Simulation summary

Calculations on monoclinic magnesium cadmium zinc oxide Mg<sub>2</sub>CdZnO<sub>4</sub> [Pm] (+0.8% [100] uniaxial strain) with PBEsol (remark: without LO-TO splitting) yield a maximum zone-center phonon frequency (no LO-TO splitting) of 584 1/cm.
With PBEsol, we obtain for tetragonal rubidium manganese chloride Rb<sub>3</sub>MnCl<sub>5</sub> [I4/mcm] a magnetic moment per atom of 0.56 μB/atom.
With PET-OMAD-S (machine-learned potential), we obtain for orthorhombic tungsten titanium iridium oxide WTi<sub>2</sub>IrO<sub>8</sub> [Cmm2] (+1.5% [001] uniaxial strain) a volume per atom of 10.7 Å³ per atom.
With r2SCAN, we obtain for CrFrTe₂ [R3̄m] (with the lattice vectors of FrCrSe₂) a magnetic moment per atom of 0.75 μB/atom.
With HSE06, we obtain for hexagonal NiAuPd<sub>3</sub>Ga intermetallic [P-6m2] a density of states within about 0.2 eV of the Fermi energy of 0.272 states/eV per atom.
With r2SCAN, we obtain for orthorhombic potassium gold selenide KAuSe [Cmcm] an average electron effective mass of 0.41 m_e.
Calculations on rhombohedral samarium silver telluride SmAgTe<sub>2</sub> [R-3m] with PBEsol yield a crystallographic density D<sub>x</sub> of 7.507 g cm⁻³, an average nearest-neighbor distance ⟨d<sub>NN</sub>⟩ of 3.029 Å, a length of lattice vector a of 4.473 Å, a unit-cell parameter c of 19.66 Å and a mean bond length between the Ag site and its 6 nearest neighbours of 2.997 Å.
Calculations on Ti4AlSn [P-6m2] with r2SCAN yield a density of states within about 0.2 eV of the Fermi energy of 0.923 states/eV per atom.
With PBEsol, we obtain for tetragonal La<sub>2</sub>RhPt<sub>3</sub>Sn<sub>4</sub> intermetallic [P-4m2] (6 GPa) a volume per atom of 21.0 Å³ per atom.
With GLLB-SC, we obtain for orthorhombic Al<sub>3</sub>BAs<sub>3</sub>Sb [Amm2] (-3% uniaxial deformation along [001], cell otherwise fixed) a computed band-gap energy of 1.31 eV.
Calculations on orthorhombic MgNiZn<sub>10</sub> intermetallic [Imm2] with PBEsol yield a volume per atom of 13.8 Å³ per atom.
Calculations on orthorhombic CdPb<sub>3</sub>SSe<sub>3</sub> [Imm2] (Imm2 ordered phase, 50% dissimilar pairs) with PBEsol yield a strong optical absorption onset E<sub>onset</sub> at 10 μm⁻¹ of 1.396 eV, a reflectivity R(λ = 589 nm) of 51.61 %, a RI at 589 nm of 5.282, an extinction coefficient k at 589 nm of 2.049, a RI at 193 nm of 1.068 and an extinction coefficient k at 193 nm of 1.555.
Calculations on TiO<sub>2</sub>(B) (-1% [100] uniaxial strain) with GFN1-xTB (tight binding) (remark: doubtful) yield a hole effective mass (harmonic mean over directions) of 3.027 m_e. When unstrained TiO2 (anatase, I41/amd) is measured, the hole mass is 0.8 m_e (298 K).
With TPSS, we obtain for orthorhombic Hf<sub>3</sub>W intermetallic [Immm] (with the lattice vectors of Ta<sub>3</sub>W) a density of states within about 0.2 eV of the Fermi energy of 1.068 states/eV per atom and an average Fermi velocity of 4.102 10⁵ m/s.
With r2SCAN, we obtain for La3CuHfS7 [P63] (remark: doubtful: it relaxed to a cell whose proportions differ from the given one's by over 8%) a computed band-gap energy of 2.30 eV.
With r2SCAN, we obtain for monoclinic TlInZn<sub>2</sub>Bi<sub>2</sub> intermetallic [Cm] (remark: doubtful: it includes the strain energy of another functional's geometry) a ΔE<sub>f</sub> of 0.13 eV per atom.
With HSE06, we obtain for ZrRuOsAl [F-43m] a density of states within about 0.2 eV of the Fermi energy of 0.656 states/eV per atom and an average Fermi velocity of 4.801 10⁵ m/s.
Calculations on tetragonal cadmium tungsten nitride Cd<sub>3</sub>WN<sub>4</sub> [I-42m] with PBEsol yield a C33 of 163.0 GPa, a C44 of 47.93 GPa, an isotropic Poisson ratio (VRH) of 0.363, a polycrystalline longitudinal sound velocity of 4.793 km/s, a v<sub>t</sub> (polycrystal) of 2.221 km/s and a Debye temperature Θ<sub>D</sub> from the average sound velocity of 301.1 K.
Calculations on ThTlLiSe3 [Cmcm] with PBEsol yield a hole effective mass (harmonic mean over directions) of 0.543 m_e and a median energy of optical excitations of 4.332 eV.
With HSE06+D3, we obtain for Ga5Al3Te3Se5 [P3m1] (at 2 GPa) a computed direct band gap of 1.435 eV.
With GLLB-SC, we obtain for orthorhombic indium sulfide InS [Pnnm] (+1% [001] uniaxial strain) a computed band-gap energy of 2.90 eV. As measured, unstrained InS (orthorhombic, Pnnm) has a band gap of 2.11 eV (single crystal, 10 K, optical absorption).
Calculations on orthorhombic N<sub>2</sub>O [Pnma] (2 GPa) with GLLB-SC (remark: doubtful) yield an average electron effective mass of 5.09 m_e.
With r2SCAN, we obtain for Cu₄Pb₄SSe₄Te [No. 2] a longest Te bond length in the first coordination shell of 2.686 Å.
With r2SCAN+rVV10, we obtain for trigonal MnWS<sub>2</sub>Se<sub>2</sub> [P-3m1] a crystallographic density D<sub>x</sub> of 6.583 g cm⁻³, an average nearest-neighbor distance ⟨d<sub>NN</sub>⟩ of 2.444 Å, a length of lattice vector a of 3.348 Å, a unit-cell parameter c of 11.97 Å and a mean bond length between the Mn site and its 6 nearest neighbours of 2.340 Å.